With GGA-PBE, we obtain for orthorhombic NiPt2Pd in Pmmm, No. 47 a unit cell dimension a of 2.750 Å, a length of lattice vector b of 3.804 Å, a unit cell dimension c of 5.539 Å, a density of 15.91 g/cm³, a mean nearest-neighbor separation of 2.688 Å and a minimum interatomic distance of 2.653 Å.
With GGA-PBEsol, we obtain for a zinc dopant on a lithium site (ZnLi) in hexagonal Ag3Li in P6_3/mmc, No. 194 (25% Zn doping, +3% biaxial strain in the (0001) plane) a unit cell dimension a of 5.802 Å, a unit cell dimension c of 4.529 Å, an avg. dopant–NN distance (12 neighbors) of 2.847 Å and a lattice volume change on a per-atom basis of -0.223 %.
With GGA-PBEsol, we obtain for tetragonal ordered In0.75Ga0.25Bi in I-42m, No. 121 a unit cell dimension a of 6.818 Å, a unit cell dimension c of 9.771 Å, a density of 9.140 g/cm³, a mean nearest-neighbor separation of 3.021 Å and a minimum interatomic distance of 2.969 Å.
Calculations on a zinc dopant on a silver site (ZnAg) in rhombohedral AgNi in R-3m, No. 166 (substituted fraction x = 1/16) with GGA-PBE yield a unit cell dimension a of 2.733 Å, a unit cell dimension c of 13.15 Å, an avg. dopant–NN distance (12 neighbors) of 2.674 Å and a lattice volume change on a per-atom basis of -0.967 %.
Calculations on C substituting for B (next to 2 B, 3 Fe and 4 Ni) in FeNiB2 in Pmn21 (1 in 16) with GGA-PBE yield a unit cell dimension a of 2.960 Å, a length of lattice vector b of 5.422 Å, a unit cell dimension c of 3.953 Å, an avg. dopant–NN distance (9 neighbors) of 2.060 Å and a lattice volume change on a per-atom basis of 0.309 %.
With GGA-PBEsol, we obtain for an arsenic dopant on a silicon site (AsSi) (site 1 of 3) in monoclinic ordered Ge0.7Si0.3 in Cm, No. 8 (substituted fraction x = 1/9) a unit cell dimension a of 6.907 Å, a length of lattice vector b of 3.988 Å, a unit cell dimension c of 16.34 Å, an avg. dopant–NN distance (4 neighbors) of 2.514 Å and a lattice volume change on a per-atom basis of 1.185 %.
With GGA-PBEsol, we obtain for ε-Cu3Sn in Pmmn a unit cell dimension a of 4.268 Å, a length of lattice vector b of 5.443 Å, a unit cell dimension c of 4.783 Å, a density of 9.247 g/cm³, a mean nearest-neighbor separation of 2.607 Å and a minimum interatomic distance of 2.578 Å. In experiments on Cu3Sn (Pmmn), a = 4.32, b = 5.49, c = 4.74 Å (diffraction, on the paper's own axes) and the density is 8.9 g/cm³ (orthorhombic Cu3Ti type).
With LDA, we obtain for a bismuth dopant on a tellurium site (BiTe) in orthorhombic TaAu3S2Te2 in Cmm2, No. 35 (12.5% Bi-doped, at a (010) biaxial strain of -0.8% (ordered structure's axes)) a unit cell dimension a of 8.106 Å, a length of lattice vector b of 8.735 Å, a unit cell dimension c of 5.881 Å, an avg. dopant–NN distance (4 neighbors) of 2.779 Å and a lattice volume change on a per-atom basis of -0.162 %.
Calculations on a phosphorus dopant on a sulfur site (PS) (site 4 of 4) in hexagonal Mo3TaS8 in P-6m2, No. 187 (substituted fraction x = 1/24) with PBE+D3(BJ) yield a unit cell dimension a of 3.193 Å, a unit cell dimension c of 23.82 Å, an avg. dopant–NN distance (3 neighbors) of 2.420 Å and a lattice volume change on a per-atom basis of -0.538 %.
With r²SCAN, we obtain for a bromine dopant on a selenium site (BrSe) (next to 3 Cd and 1 Zn) in trigonal ordered Cd0.5Zn0.5Se in P3m1, No. 156 (substituted fraction x = 1/18) a unit cell dimension a of 4.183 Å, a unit cell dimension c of 6.899 Å, an avg. dopant–NN distance (4 neighbors) of 2.810 Å and a lattice volume change on a per-atom basis of 1.576 %.
With GGA-PBEsol, we obtain for orthorhombic In3Sc2Y2N7 in Imm2, No. 44 a unit cell dimension a of 3.304 Å, a length of lattice vector b of 4.718 Å, a unit cell dimension c of 22.81 Å, a density of 6.634 g/cm³, a mean nearest-neighbor separation of 2.295 Å and a mean In–neighbor distance (6 nearest neighbors) of 2.333 Å.
Calculations on monoclinic Ga4In2P5As in Pm, No. 6 with GGA-PBEsol yield a unit cell dimension a of 6.895 Å, a length of lattice vector b of 3.964 Å, a unit cell dimension c of 9.740 Å and an angle between the a and c axes of the conventional cell of 90.17 °.